First-principles data

cubic ZrOS by HSE06 -> magnetic moment per atom 0.00 Bohr magnetons per atom
CsAlTiO4 (space group F-43m, #216), temperature: 1200 by PET-MAD corrected by r2SCAN -> mean αL (300–1200 K) from MD with a DFT-corrected interatomic potential 0.3 10⁻⁶/K, α_max − α_min among the a, b and c axes (300 K to 1200 K, MD, DFT-corrected potential) 0.0 10⁻⁶/K, magnitude of the mean linear thermal expansion coefficient from 300 to 1200 K 0.3 10⁻⁶/K
KInSn2S6 (space group P1, #1) by r2SCAN+rVV10 -> crystal density 3.55 g/cm³, crystal binding energy relative to isolated atoms 3.63 eV atom⁻¹ [lab value: KInSn2S6 (trigonal, R-3m): density = 3.498 g/cm³ (X-ray density)]
NaCaLa2Sb3 (space group Cc) by r2SCAN+rVV10 -> crystal density 5.23 g/cm³, decomposition energy (negative if stable) 74 meV/atom, crystal binding energy relative to isolated atoms 4.09 eV atom⁻¹
TaMnP (space group Pnma, #62), double counting: fixed, kelvin: 600 by PBEsol+DMFT at 600 K with a fixed double counting, paramagnetic -> energy gap from paramagnetic DMFT 0.0 eV, DMFT mass enhancement 1/Z 2.8, electronic specific heat coefficient γ per formula unit from dynamical mean-field theory 36.0 mJ/(mol K²), largest dynamically screened local magnetic moment along a single axis in the paramagnetic phase (DMFT) 1.3 μB, largest equal-time local moment ⟨m_z²⟩^(1/2) from dynamical mean-field theory (DMFT) 2.23 μB
Ba4Nb2O9 (space group P321, #150) by a learned potential, harmonic, on a structure that the potential relaxed and DFT didn't -> lowest zone-center optical phonon frequency (MLIP, imaginary shown as negative) 50 cm^-1, ω_max(Γ) (MLIP, no LO-TO splitting) 818 cm^-1, minimum phonon frequency over cell-doubling q-points with a machine-learned interatomic potential (negative values denote imaginary frequencies) -15 cm^-1, MLIP maximum phonon frequency 827 cm^-1
Li3UO4 (space group I4/mmm) by r2SCAN -> V/N 10.4 Å^3/atom
La2SiB7 (space group Cmmm, #65) by r2SCAN -> shear modulus 132.1 GPa, Young's modulus 308 GPa
GeBr3 (space group C2/m, #12) by HSE06+D3 -> magnetic moment per atom 0.00 Bohr magnetons per atom
Sr2MnVO6 (space group I4/mmm, #139) by r2SCAN -> magnetic moment per atom 0.40 Bohr magnetons per atom
Cs9I7 (space group C2/m, #12) by r2SCAN -> V/N 66.9 Å^3/atom
CsZnP (space group P6_3/mmc, #194) by PBE -> calculated direct band gap 0.72 eV
SrCrSb (space group P4/nmm, #129) by r2SCAN+rVV10 -> maximum atomic magnetic moment μ_max 3.92 μB, magnetic polarization J 0.00 T, ferromagnetic stabilization energy relative to the lowest competing magnetic order -341 meV per magnetic atom
CsCr2F6 (space group C2/m, #12) by PBE+U -> magnetic moment per atom 0.78 Bohr magnetons per atom
Nb6Ni7 (space group R-3m) by PBE -> calculated bandgap energy 0.00 eV
Fe2WO6 (space group Pbcn) by r2SCAN+rVV10 -> magnetic moment per atom 0.00 Bohr magnetons per atom
CaZrCoSi (space group P4/nmm) by r2SCAN, from the elastic constants -> longitudinal elastic wave velocity of the polycrystalline aggregate 4.85 km s⁻¹, polycrystalline transverse sound velocity 3.02 km s⁻¹, θD from the elastic constants Cij 343 K
Ba2La2Cu2ZnSiO10 (space group Fmm2, #42) by r2SCAN -> V/N 13.6 Å^3/atom
Pb3IF5 (space group Pmn2_1, #31) by PBE -> formation enthalpy -2.04 eV atom⁻¹
Aurivillius-phase BaBi2Nb2O9 by HSE06 -> V/N 13.6 Å^3/atom
CoTi2O5 (space group Cmcm) by r2SCAN+rVV10 -> formation enthalpy -2.83 eV atom⁻¹
BaAl2Se2S2 (space group C2) by HSE06 -> crystal density 3.56 g/cm³, decomposition energy (negative if stable) 16 meV/atom
La2Ru2I (space group P6_3/mmc, #194) by r2SCAN+rVV10 -> crystal density 7.02 g/cm³, decomposition energy (negative if stable) 8 meV/atom, crystal binding energy relative to isolated atoms 5.32 eV atom⁻¹, DOS(EF) 0.49 per eV per atom
BaTa2V2O11 (space group R-3m) by r2SCAN -> formation enthalpy -2.99 eV atom⁻¹
Co2MnF6 (space group Cm, #8) by r2SCAN+U -> crystal density 4.27 g/cm³
YTiB4 (space group P6/mmm, #191), compare: mixture by PBEsol against the same mixture -> ΔE vs. competing-phase mixture (PBEsol) 19 meV/atom
Rb2SF6 (space group C2/m, #12) by r2SCAN -> crystal density 3.10 g/cm³, decomposition energy (negative if stable) 23 meV/atom, crystal binding energy relative to isolated atoms 3.36 eV atom⁻¹
FeO(OH) (space group R3m, #160) by r2SCAN -> maximum atomic magnetic moment μ_max 3.88 μB, magnetic polarization J 0.80 T, ferromagnetic stabilization energy relative to the lowest competing magnetic order -239 meV per magnetic atom [lab value: FeO(OH) (Pnma): ordered moment = 3.8 μB (powder, for Fe, quoted from Bocquet and Kennedy); FeO(OH) (goethite, Pnma): saturation magnetisation = 0.0025 T (weak moment from uncompensated spins at vacancies)]
Ta3Rh2IrSn3 (space group Imm2, #44), temperature: 300, doping: 20 by r2SCAN -> n-type Nv*K* at 300 K and a carrier density of 10²⁰ cm⁻³ 2.9, n-type PF_best/PF_worst at 300 K and the optimal doping for the best axis 1.0, complexity factor Nv*K* at a hole doping level of 10²⁰ cm⁻³ and T = 300 K 8.9, p-type PF_best/PF_worst at 300 K and the optimal doping for the best axis 1.7
BaMgSiS4 (space group I222, #23) by r2SCAN+rVV10 -> formation enthalpy -1.59 eV atom⁻¹
Tl2AuNbO4 (space group Amm2, #38) by r2SCAN -> magnetic moment per atom 0.00 Bohr magnetons per atom
Li2Sc2CS2 (space group R-3m, #166) by r2SCAN -> shear modulus 64.5 GPa, Young's modulus 155 GPa